{"compound": "ScGaO3", "space_group": "R32", "method": "PBE", "Voigt–Reuss–Hill shear modulus [GPa]": 77.53, "modulus of elasticity (Hill average) [GPa]": 204.0, "C11 [GPa]": 315.5, "C12 [GPa]": 148.1, "C13 [GPa]": 116.5}
{"compound": "R8 Si", "space_group": "R3̄", "system": "+1% uniaxial deformation along [0001]", "method": "PBE", "remark": "without LO-TO splitting", "ω_max(Γ) [cm-1]": 468, "lab value": "unstrained Si (diamond, Fd-3m): highest zone-centre phonon 520.2 cm⁻¹ (single crystal, 298 K, Raman scattering)"}
{"compound": "Ti₂CN", "space_group": "Imm2", "method": "r²SCAN", "electronic DOS in a window of about ±0.2 eV centered on the Fermi energy [states/eV per atom]": 0.567, "mean magnitude of the group velocity on the Fermi surface [10⁵ m/s]": 2.863}
{"compound": "SnP₃", "space_group": "R3̄m", "method": "LAK", "remark": "doubtful: it includes the strain energy of another functional's geometry", "ΔH_f [eV/atom]": 0.04}
{"compound": "In₃GaPAs₃", "space_group": "R3m", "system": "-1.5% uniaxial deformation along [112̄0]", "method": "PBEsol", "computed band-gap energy [eV]": 0.00}
{"compound": "WC-type NbN", "space_group": "P-6m2", "system": "+1.5% biaxial strain in the (11-20) plane", "method": "SevenNet-l3i5 (machine-learned potential)", "V/N [Å3/atom]": 11.3, "lab value": "unstrained NbN (P-6m2): volume 10.44 Å³/atom (diffraction)"}
{"compound": "AlIn₃Sb₂N₂", "space_group": "Cmm2", "system": "at 3 GPa", "method": "PET-OMAD-S (machine-learned potential)", "V/N [Å3/atom]": 21.0}
{"compound": "CdZnTe₂", "space_group": "P3m1", "method": "PBE", "C33 [GPa]": 76.07, "C44 [GPa]": 13.82, "isotropic Poisson ratio (VRH)": 0.313, "longitudinal sound speed in the polycrystalline material [km s⁻¹]": 3.301, "speed of sound (shear waves, polycrystal) [km s⁻¹]": 1.721, "Debye characteristic temperature from elastic data [K]": 179.1}
{"compound": "ilmenite MgTiO₃", "method": "PBE", "remark": "doubtful", "electron effective mass [m₀]": 3.64}
{"compound": "PtCu₃Al₈", "space_group": "C222", "method": "PET-OMAD-S (machine-learned potential)", "Voigt–Reuss–Hill shear modulus [GPa]": 31.88, "modulus of elasticity (Hill average) [GPa]": 87.20}
{"compound": "SnSiO₄", "space_group": "Cmmm", "system": "+1.6% uniaxial deformation along [100]", "method": "PBE0@PBE", "computed lowest direct band-gap energy E_dir [eV]": 4.608}
{"compound": "MoSSe", "space_group": "P6̄m2", "system": "uniaxial strain ∥ [112̄0]: -1.5%, transverse dimensions constant", "method": "LDA", "computed lowest direct band-gap energy E_dir [eV]": 1.070}